[DFT-PBEsol] α-quartz GeO2 (P3221), -1.5% uniaxial strain along [1-100]: lowest zone-centre optic mode frequency (negative when imaginary) = 116.7 cm^-1, mean electronic dielectric constant ε∞ = 3.193, static refractive index n(0) averaged over directions = 1.787; vs experiment: unstrained GeO2 (P42/mnm): electronic permittivity = 4.4 (along c); unstrained GeO2 (hexagonal, P3121): refractive index = 1.71
[PET-MAD-S 1.6 (machine-learned potential)] Mg4SSeTe2 (Cm): Voigt–Reuss–Hill shear modulus = 16.06 GPa, VRH-averaged elastic modulus E = 42.81 GPa, ν_VRH = 0.333, speed of sound (longitudinal, polycrystalline) = 4.378 km/s, aggregate shear-wave velocity VS = 2.193 km/s, Debye temperature (elastic) = 238.9 K
[DFT-r2SCAN] CHf4N3 (Cmmm), +1% equibiaxial strain in (100): electronic DOS in a window of about ±0.2 eV centered on the Fermi energy = 0.241 states/eV per atom, E_strained − E_unstrained = 4.160 meV atom⁻¹, average of the two in-plane principal stresses (tension taken as positive) = 5.657 GPa
[SevenNet-l3i5 (machine-learned potential)] C5PtSi5Sn (P3m1): lowest zone-centre optic mode frequency (negative when imaginary) = 53.75 cm^-1